Computed values

Calculations on Ir₂NbTiY (I4̄m2, No. 119) with PBEsol yield a lowest optical phonon at the zone centre (negative if imaginary) of 103.8 cm⁻¹.
With r2SCAN, we obtain for Na₃Ba₃Sb₂Bi (P6̄2m, No. 189) (applied [112̄0]–[0001] shear of +2.4%) a mean electron effective mass of 0.24 electron masses.
Calculations on NiTiSb2O8 (Cmmm) with LDA yield a net magnetic moment of 0.17 μB per atom.
Calculations on Ce₂N₂Cl₅ (Cmmm, No. 65) with PBEsol yield a density of 3.454 g/cm³, a mean distance to the nearest neighbour of 2.433 Å, a lattice constant a of 8.332 Å, a lattice constant b of 13.78 Å, a lattice constant c of 4.067 Å and a mean distance from the N site to its 2 nearest neighbours of 2.034 Å.
Calculations on 2H-AlCuO₂ (under biaxial strain of +1% in the (101̄0) plane) with r2SCAN yield a mean electron effective mass of 0.69 electron masses.
Calculations on Ga₂NiCo₂RhFe₂ (P4̄m2, No. 115) with PBEsol yield a density of states within about 0.2 eV of the Fermi level of 0.804 states/eV per atom, a spin polarisation near the Fermi level of -46.46 %, a shear modulus (Hill average) of 50.40 GPa, a Young's modulus (Hill average) of 139.5 GPa, an elastic constant C11 of 325.5 GPa and an elastic constant C12 of 78.62 GPa.
Calculations on wurtzite-stannite ZnCu₂SiS₄ (uniaxially strained by +1.5% along [001]) with HSE06 yield an onset of strong absorption (10 per μm) of 4.163 eV, a reflectance at 589 nm of 18.08 %, a refractive index at 589 nm of 2.479, an extinction coefficient at 589 nm of 0.000, a refractive index at 193 nm of 2.645 and an extinction coefficient at 193 nm of 1.307.
Calculations on SbAlPAs (R3m) with r2SCAN+rVV10 yield a density of 4.331 g/cm³, a mean distance to the nearest neighbour of 2.372 Å, a lattice constant a of 3.520 Å, a lattice constant c of 27.30 Å and a mean distance from the Al site to its 4 nearest neighbours of 2.325 Å.
With PBEsol, we obtain for Na3NO3Se (R3c) (on the lattice of Ag3NO3Se) a mean electron effective mass of 0.43 electron masses.
Calculations on CdCrF6 (R-3) with r2SCANh yield a largest spin moment on one atom of 1.742 μB.
Calculations on SnHfO₄ (I4̄m2, No. 119) with PBEsol yield a volume of 13.9 Å³ per atom.
Calculations on CuPtCo₂ (P4mm, No. 99) with PET-OMat-S (machine-learned potential) yield a bulk modulus of 185 GPa.
Calculations on CdPb3S3Se (R3m) with PBEsol yield a hole mass (harmonic mean over directions) of 0.311 m_e.
Calculations on BiYBa₂O₂Te₃ (Cm, No. 8) with MACE-MPA-0 (machine-learned potential) yield a bulk modulus of 32 GPa.
With PBEsol+DMFT, we obtain for 1T-NbS₂ a largest lasting moment of a d shell in the paramagnet of 0.161 μB, a largest instantaneous moment of a d shell of 1.676 μB and a mass enhancement of the quasiparticles of 1.117.
Calculations on KInP2S7 (C2) (at 2 GPa) with HSE06 yield a mean electron effective mass of 1.39 electron masses.
With SCAN+rVV10, we obtain for Pd₂Si₃ (P4̄c2, No. 116) a density of states within about 0.4 eV of the Fermi level of 0.373 states/eV per atom.
With PBEsol, we obtain for AuScSe₂ (R3̄m, No. 166) a volume of 20.9 Å³ per atom.
Calculations on AlLuO₃ (R3m, No. 160) with Hartree-Fock yield a reflectance at 589 nm of 5.653 %, a refractive index at 589 nm of 1.624, an extinction coefficient at 589 nm of 0.000, a refractive index at 193 nm of 1.669 and an extinction coefficient at 193 nm of 0.000. Experiment gives AlLuO3 (Pnma) a refractive index of 1.94 (single crystal, at 365 nm, Ce-activated).
With MN12-SX, we obtain for CrAs₂ (Pnn2, No. 34) (pressure: 10 GPa) a largest spin moment on one atom of 3.051 μB.
Calculations on ordered IrRh₂Al₁.₅Ga₁.₅ (Pmmm, No. 47) (uniaxially strained by +0.8% along [100]) with PBEsol yield an energy relative to the unstrained cell of 0.463 meV/atom and a uniaxial stress, positive in tension of 1.148 GPa.
With HSE06, we obtain for MnCsBr₃ (P6₃/mmc, No. 194) (under biaxial strain of -1% in the (0001) plane) (remark: not the ground state) a calculated band gap of 3.50 eV.
Calculations on Al₂GaCo (Cmcm, No. 63) (under biaxial strain of -3% in the (010) plane) with r2SCAN yield a volume of 13.3 Å³ per atom.
With r2SCAN, we obtain for CsKCu2C4 (P4/mmm) an onset of strong absorption (10 per μm) of 2.270 eV, a reflectance at 589 nm of 18.51 %, a refractive index at 589 nm of 2.458, an extinction coefficient at 589 nm of 0.327, a refractive index at 193 nm of 1.558 and an extinction coefficient at 193 nm of 0.348.
Calculations on RuCo4Ir3 (Pmmm) with PBEsol yield a volume of 12.1 Å³ per atom.
With PBEsol, we obtain for Co₃GeSi (Cmcm, No. 63) (magnetic ordering: ferromagnetic) a formation energy of -0.29 eV per atom.
With r2SCAN, we obtain for MoNiO₄ (Cmcm, No. 63) (up-up-down-down spin configuration) a largest spin moment on one atom of 1.639 μB and an energy relative to the parallel start of -6.459 meV per Ni atom. When MoNiO4 (C2/m) is measured, the ordered moment is 1.62 μB (for Ni, 1.5 K, neutron powder diffraction).
Calculations on Al₃Zn₆Sr₃SiGe₂ (C2, No. 5) with r2SCAN yield a density of states within about 0.4 eV of the Fermi level of 0.223 states/eV per atom.
With r2SCAN, we obtain for Zn2InSb2 (P-3m1) a calculated band gap of 0.00 eV.
Calculations on LaBiAl2O6 (P-3m1) with evGW0@r2SCAN yield a calculated band gap of 3.53 eV.
Calculations on Ga4BN4Sb (R3m) with PBEsol yield a calculated band gap of 0.00 eV.
Calculations on ordered Mg₁.₅Zn₀.₂₅Cd₀.₂₅RhSi (Cm, No. 8) with r2SCAN yield a density of states within about 0.4 eV of the Fermi level of 0.223 states/eV per atom.